First-principles data

## orthorhombic cesium lead iodide CsPbI$_3$ (Fddd, orthorhombic)
hybrid DFT (HSE06) results
calculated minimum vertical gap between the valence and conduction bands: 3.68 eV

## w-BN
vdW-DF-cx results
crystallographic density D$_x$: 3.47 g/cm³
energy above the convex hull of competing phases: 19 meV/atom
lab value: density 3.48 g/cm³ (wurtzite, 300 K)

## AcAlF6 (P42/mcm)
r²SCAN+rVV10 results
formation energy per atom: -4.2 eV per atom

## Cs2AgAsCl6 (P4mm)
hybrid DFT (HSE06) results
calculated band gap: 1.2 eV

## K3SbS4 (Cmc21)
hybrid DFT (HSE06) results
calculated minimum vertical gap between the valence and conduction bands: 3.39 eV

## CsCl-type RbCl
GW (G₀W₀@r²SCAN) results
calculated band gap: 8.3 eV
lab value: RbCl (rocksalt, Fm-3m): band gap 8.2 eV (80 K, direct, Γ15(3/2)-Γ1 interband threshold, optical absorption)

## hexagonal titanium cobalt silicide TiCo$_2$Si$_3$ (P6/mmm, hexagonal)
DFT (r2SCAN) results
cell volume per atom: 12 Å3/atom

## α-FeF$_3$
r²SCAN+U results
weak magnetisation μ0M: 8.6 mT

## cubic potassium mercury ruthenium chloride K$_2$HgRuCl$_6$ (Fm$\bar{3}$m, cubic)
r²SCAN+rVV10 results
crystallographic density D$_x$: 3.74 g/cm³
energy above the convex hull of competing phases: 134 meV/atom
cohesive energy E$_c$: 3.01 eV per atom
DOS(E$_F$): 0.15 per eV per atom

## hexagonal manganese oxide MnO (P6$_3$/mmc, hexagonal)
r²SCAN+U results
cell volume per atom: 13 Å3/atom
lab value: MnO (Fm-3m): volume 10.99 Å³/atom (diffraction)

## tetragonal calcium silicide CaSi$_2$ (I4$_1$/amd, tetragonal)
DFT (PBE) results
cell volume per atom: 21 Å3/atom
lab value: CaSi2 (P-3m1): volume 22.25 Å³/atom (diffraction)

## Ca3Fe2O5Br2 (Imm2)
r²SCAN+U results
cell volume per atom: 16 Å3/atom

## orthorhombic SbSeI (Pnma, orthorhombic), gap: HSE06, wavelength: 589, thickness: 500
r²SCAN with independent particles and HSE06's gap, at 589 nm results
index of refraction at 589 nm: 4.24
refractive-index anisotropy at 589 nm: 0.886

## trigonal Al$_3$AsO$_6$ (P$\bar{3}$, trigonal)
r²SCAN+rVV10 results
incompressibility: 81 GPa

## triclinic Si$_6$I$_7$Br$_7$ (P1, triclinic)
PBEsol, on the structure from r²SCAN+D4 results
electronic part of the relative permittivity from the PBEsol functional: 3.83

## rhombohedral rubidium lutetium fluoride RbLuF$_4$ (R$\bar{3}$m, rhombohedral)
PBEsol, harmonic results
PBEsol frequency of the lowest zone-center optical mode (imaginary given as negative): 61 cm⁻¹
highest zone-centre vibrational frequency in PBEsol neglecting LO–TO splitting: 464 cm⁻¹
min ω$_{ph}$(q) over cell-doubling q (PBEsol, < 0 if imaginary): 35 cm⁻¹
PBEsol frequency of the most unstable phonon mode (negative, or 0 if no mode is unstable): 0 cm⁻¹
highest phonon frequency calculated with PBEsol: 481 cm⁻¹
mean vibrational frequency calculated with the PBEsol functional: 211 cm⁻¹

## orthorhombic IrAsS (Pca2$_1$, orthorhombic)
hybrid DFT (HSE06) results
calculated band gap: 2.2 eV

## monoclinic NaIO$_4$ (P2$_1$/c, monoclinic)
DFT (r2SCAN) results
cell volume per atom: 13 Å3/atom
lab value: NaIO4 (I41/a): volume 14.18 Å³/atom (diffraction)

## rhombohedral CaNi(CN)$_2$ (R$\bar{3}$m, rhombohedral)
r²SCAN+rVV10 results
formation energy per atom: -0.3 eV per atom

## Na2CdO2 (I41/acd)
DFT (r2SCAN) results
net spin moment: 0.0 μB per atom

## K2PtP2 (Cmcm)
hybrid DFT (HSE06) results
calculated band gap: 1.2 eV

## cubic K$_2$TeI$_6$ (Fm$\bar{3}$m, cubic)
r²SCAN+rVV10 results
crystallographic density D$_x$: 4.18 g/cm³
energy above the convex hull of competing phases: 41 meV/atom
cohesive energy E$_c$: 2.25 eV per atom

## rhombohedral manganese technetium oxide MnTcO$_3$ (R3c, rhombohedral)
r²SCAN+U results
largest local moment: 4.11 μ_B
net magnetization: 0.00 T
energetic preference for ferromagnetism over the lowest-lying alternative ordering: -166.2 meV per magnetic atom

## orthorhombic K$_2$GeAs$_2$ (Ibam, orthorhombic)
DFT (r2SCAN) results
cell volume per atom: 31 Å3/atom
lab value: volume 30.58 Å³/atom (diffraction)

## monoclinic Mg$_4$Mn$_5$(AsO$_4$)$_6$ (Pc, monoclinic)
r²SCAN+U results
remark: the magnetic order is undecided
largest local moment: 4.28 μ_B
net magnetization: 0.12 T
energetic preference for ferromagnetism over the lowest-lying alternative ordering: -6 meV per magnetic atom

## orthorhombic Sr$_2$Ni$_2$O$_3$F$_2$ (Fmmm, orthorhombic)
hybrid DFT (HSE06) results
calculated minimum vertical gap between the valence and conduction bands: 1.58 eV

## Pb2CoWO6 (R3)
DFT (PBE) results
calculated minimum vertical gap between the valence and conduction bands: 0.54 eV

## trigonal Rh-Cu compound RhCu$_2$ (P$\bar{3}$m1, trigonal)
DFT (r2SCAN) results
cell volume per atom: 12 Å3/atom

## VOF (P213)
hybrid DFT (HSE06) results
calculated minimum vertical gap between the valence and conduction bands: 1.83 eV

## orthorhombic lanthanum gold silicide La$_3$Au$_4$Si$_4$ (Immm, orthorhombic)
DFT (r2SCAN) results
K$_0$: 105 GPa
shear modulus G: 56 GPa
Young's modulus: 142 GPa

## rhombohedral lutetium cobalt iodide Lu$_6$CoI$_{12}$ (R$\bar{3}$, rhombohedral)
r²SCAN+U+rVV10 results
net spin moment: 0.0 μB per atom

## orthorhombic lithium lutetium oxide LiLuO$_2$ (Pnma, orthorhombic), element: Li
r²SCAN, harmonic results
r2SCAN-calculated lowest optical vibrational frequency at Γ (minus sign for imaginary modes): 58 cm⁻¹
maximum Γ-point phonon frequency ω$_{max}$ (r²SCAN, no non-analytic term correction): 692 cm⁻¹
lowest r2SCAN vibrational frequency among modes that double the unit cell (negative for an imaginary mode): 38 cm⁻¹
r2SCAN most negative phonon frequency (0 if no imaginary modes): 0 cm⁻¹
ω$_{max}$ (r2SCAN): 715 cm⁻¹
mode-averaged phonon frequency ω$_{avg}$ from the r2SCAN meta-GGA: 345 cm⁻¹